First-principles data

When undoped ZnSe (F-43m) is measured, the band gap is 2.82 eV. With HSE06@PBE, we obtain for a neutral native Zn interstitial in zinc(II) selenide (ZnSe) (32-atom cell) a calculated width of the largest electronic gap close to E$_{F}$ of 1.125 eV and a calculated energy of the lowest unoccupied state relative to the highest occupied state of 0.483 eV.